Compound & Space group & System & Functional & Remark & Refractive index n & Birefringence magnitude & observed \\
\hline
rutile MnF2 & P42/mnm & - & revPBE+D3 & D3 may have made this false; of the electrons alone, at long wavelengths & 1.67 & 0.000204 & refractive index 1.4 (single crystal, at 6000 nm), size of the birefringence 0.029 (at 632 nm) \\
diamond cubic Si & Fd$\bar{3}$m, No. 227 & - & r2SCAN0 & of the electrons alone, at long wavelengths & 3.25 & 0.000 & refractive index 3.4 (infrared) \\
Y$_{3}$Fe$_{5}$O$_{12}$ garnet & - & - & HSE06+D3 & of the electrons alone, at long wavelengths & 2.15 & 0.000 & refractive index 2.22 (single crystal, at 1153 nm) \\
MgGa$_{2}$S$_{4}$ & C2/c, No. 15 & - & revPBE+D3 & of the electrons alone, at long wavelengths & 2.41 & 0.0570 & - \\
LiMgVO$_{4}$ & Cmcm, No. 63 & - & r2SCAN meta-GGA & of the electrons alone, at long wavelengths & 1.85 & 0.0211 & - \\
α-BiNbO$_{4}$ & - & at the r2SCAN+D4 geometry & r2SCAN meta-GGA & of the electrons alone, at long wavelengths & 2.36 & 0.0862 & - \\
scheelite-type BaWO4 & I41/a & - & r2SCANh & of the electrons alone, at long wavelengths & 1.78 & 0.00121 & refractive index 1.84 (tetragonal, at 1064 nm) \\
BaEr$_{2}$ZnO$_{5}$ & Pnma, No. 62 & - & DFT (PBEsol) & of the electrons alone, at long wavelengths & 2.15 & 0.0223 & - \\
CoNb$_{2}$O$_{6}$ & Pbcn, No. 60 & - & revPBE & of the electrons alone, at long wavelengths & 2.65 & 0.231 & - \\
Sr$_{3}$Ga$_{3}$TaSi$_{2}$O$_{14}$ & P321, No. 150 & - & DFT (PBEsol) & of the electrons alone, at long wavelengths & 1.87 & 0.0702 & - \\
BaHo$_{2}$ZnO$_{5}$ & Pnma, No. 62 & - & BLYP & of the electrons alone, at long wavelengths & 2.10 & 0.0224 & - \\
CaTe2O5 & P21/c & - & revPBE+D3 & of the electrons alone, at long wavelengths & 1.99 & 0.188 & - \\
BiSbTeSe$_{2}$ & R3m, No. 160 & - & B3LYP & it relaxed far from the starting structure; of the electrons alone, at long wavelengths & 3.17 & 2.05 & - \\
sylvite (KCl) & - & - & HSEsol & of the electrons alone, at long wavelengths & 1.51 & 0.000 & refractive index 1.49 (at 1064 nm) \\
NaCl-type NaBr & - & based on the r²SCAN-rVV10 crystal structure & r2SCAN+rVV10 with independent particles and HSE06's gap, at long wavelengths & - & 1.69 & 0.000 & refractive index 1.642 (at 589 nm) \\
BaGa2Si2O8 & C2/c & - & RPBE & of the electrons alone, at long wavelengths & 1.67 & 0.0108 & - \\